DFT results

formula, space group, theory, result, measured
Ca3AlAs3, "Pnma, #62", DFT (r2SCAN), enthalpy of formation -1.27 eV atom⁻¹, -
NaGeN, "P6_3mc, #186", r²SCAN+rVV10, enthalpy of formation -0.27 eV atom⁻¹, -
Ca4IrO6, "R-3c, #167", "Meep, on r²SCAN", wire-grid extinction ratio (ER) at λ = 365 nm 2.9 dB; wire-grid polarizer transmittance at 365 nm 88 %, -
EuRu2As2, "I4/mmm, #139", DFT (r2SCAN), ρ 8.90 g/cc; formation energy with respect to competing phases -103 meV atom⁻¹; cohesive energy of the solid 4.89 eV atom⁻¹; total density of states (TDOS) at EF 0.45 per eV per atom, -
double perovskite NiMnSc2O6, -, r²SCAN+U, V/N 9.9 Å³ per atom, -
Ag2Pd14Te9, I4/m, DFT (r2SCAN), ρ 9.71 g/cc; cohesive energy of the solid 3.67 eV atom⁻¹; total density of states (TDOS) at EF 0.37 per eV per atom, "density = 9.9 g/cm³ (lukkulaisvaaraite, measured on synthetic sample)"
1T-PdSe2, P-3m1, DFT (r2SCAN), theoretical band gap 0.00 eV, "PdSe2 (layered pentagonal, Pbca): band gap = 0.5 eV (optical transmission and reflection)"
chalcopyrite MgSnAs2, -, hybrid DFT (HSE06), theoretical smallest direct gap 1.30 eV; theoretical SOC-corrected band gap 1.21 eV, -